First-principles data

With DFT-PBEsol, we obtain for Al2PAs (P-4m2) (+1.5% biaxial strain in the (001) plane) a theoretical smallest direct gap of 1.206 eV.
Calculations on Ga3NP2 (I-4m2) (+1.5% biaxial strain in the (001) plane) with DFT-PBEsol yield a theoretical smallest direct gap of 0.329 eV.
Calculations on GaAlN2 (P4/mmm, tetragonal) (+2.4% (001) biaxial strain, out-of-plane dimension fixed) with DFT-r2SCAN yield a theoretical smallest direct gap of 2.263 eV.
With DFT-PBEsol, we obtain for ScAlN2 (R-3m, rhombohedral) a theoretical smallest direct gap of 2.482 eV.
Calculations on AlB2N3 (I-4m2, tetragonal) with MS2 yield a theoretical smallest direct gap of 4.022 eV.
Calculations on InGa2AlAs4 (P-4m2, tetragonal) with PBE+D3 yield a theoretical smallest direct gap of 0.337 eV.
Experimentally, unstrained ZnO (zinc blende, F-43m) has a band gap of 3.27 eV. Calculations on zinc-blende ZnO (ε_biax = +1% in the (111) plane) with rSCAN yield a theoretical smallest direct gap of 1.109 eV.
Measurements on unstrained CaS (Fm-3m) find a smallest direct gap of 5.3 eV. Calculations on rock-salt CaS (Fm-3m) (+2% uniaxial strain along [001], other dimensions held) with DFT-PBEsol yield a theoretical smallest direct gap of 3.001 eV.
In experiments on CdSe (hexagonal, P63mc) at ambient pressure, the band gap is 1.7 eV. With rSCAN, we obtain for wurtzite CdSe (P6_3mc, hexagonal) (P = 1 GPa) a theoretical smallest direct gap of 1.095 eV.
When unstrained LiBO2 (P21/c) is measured, the optical gap is 7.56 eV (vacuum-UV transmission cutoff). With HSE06@PBE, we obtain for LiBO2 (I-42d) (+1.5% biaxial strain in the (001) plane) a theoretical smallest direct gap of 9.330 eV.
Calculations on MgCN2 (R-3m, rhombohedral) (ε_biax = +1.2% in the (0001) plane) with HSE06@PBE yield a theoretical smallest direct gap of 5.757 eV.
With DFT-HSE06, we obtain for ScInN2 (P3m1, trigonal) (+3.6% (0001) biaxial strain, out-of-plane dimension fixed) a theoretical smallest direct gap of 2.204 eV.